crystal & symmetry & functional & remark & volume [Å³/atom] & measured \\
\hline
TiNiGe2 & Pmn21 & PET-OMat-S (machine-learned potential) & - & 14.9 & - \\
CoFe2 & Cmmm & PET-OMat-S (machine-learned potential) & - & 11.5 & - \\
Cs2Y2Hg2Se3S3 & Cm & PBEsol & - & 29.4 & - \\
Ni₂Cu & P3̄m1 & PET-OMat-S (machine-learned potential) & - & 11.0 & - \\
Sn3Si & P-4m2 & PBEsol & - & 32.3 & - \\
Mg2NiZnSn2 & R3m & PET-OMat-S (machine-learned potential) & - & 20.6 & - \\
fcc Sr & - & PBE & - & 54.7 & volume = 56.32 Å³/atom (diffraction) \\
Y₂ScInAlN₅ & Imm2 & SevenNet-l3i5 (machine-learned potential) & - & 12.7 & - \\
K₂TaNbO₆ & Imm2 & PW91 & - & 13.3 & - \\
SnPtSe₄ & C2/m & rev-vdW-DF2 & - & 23.4 & - \\
Ba3Cd2As4 & C2/m & PBE & - & 30.6 & volume = 29.56 Å³/atom (296 K, diffraction) \\
Ca₂SbCl & P3m1 & PBEsol & - & 33.1 & - \\
Bi₂Sb₂Se₃Te₃ & Cm & PET-MAD-S 1.6 (machine-learned potential) & - & 31.9 & - \\
Pt3Al & I4/mcm & MEAM (force field) & doubtful & 14.5 & - \\
Hf₂Zr₂Si₄SeS₃ & I4mm & PET-OMAD-S (machine-learned potential) & - & 16.7 & - \\
NaLiI₆O₁₆ & P4̄ & PBE & - & 16.4 & - \\
SnGeTe₂ & Cm & PBEsol & - & 28.4 & - \\
HfTiGe2Si2 & F222 & PET-OMat-S (machine-learned potential) & - & 16.2 & - \\
IrNiSi₂ & Pmn2₁ & PET-OMat-S (machine-learned potential) & - & 13.5 & - \\
NbWGe2Si2 & Cm & PET-OMAD-S (machine-learned potential) & - & 14.6 & - \\
W2S3Se & Pm & MACE-MPA-0+D3(BJ) (machine-learned potential) & - & 18.3 & - \\
SrCaSi & Pnma & PBE & - & 30.4 & volume = 30.63 Å³/atom (diffraction) \\
AlBN₂ & Pmn2₁ & PBEsol & - & 8.0 & - \\
Li4Au2GaAs & Cm & PET-OMat-S (machine-learned potential) & - & 15.4 & - \\